Calculated properties

Compound  Symmetry  Case  measured  Theory  Remark  Result
tetragonal CuZr2  -  -  volume 19.33 Å³/atom (diffraction)  DFT-PBEsol  -  cell volume per atom 18.7 Å³ per atom
PdNiSi2  P4mm, no. 99  (110) surface plane, film 9.1 angstroms in thickness  -  DFT-PBE  doubtful: it includes the strain energy of another functional's geometry  E_surf 0.87 J/m²